How well do first-principles methods describe C20H16Cl2O4S2 (P-1)?

### Volume
| source | value | notes |
|---|---|---|
| experiment | 10.71 Å³/atom | 150 K, diffraction |
| r2SCAN+rVV10 | 10.24 Å³/atom | calculated |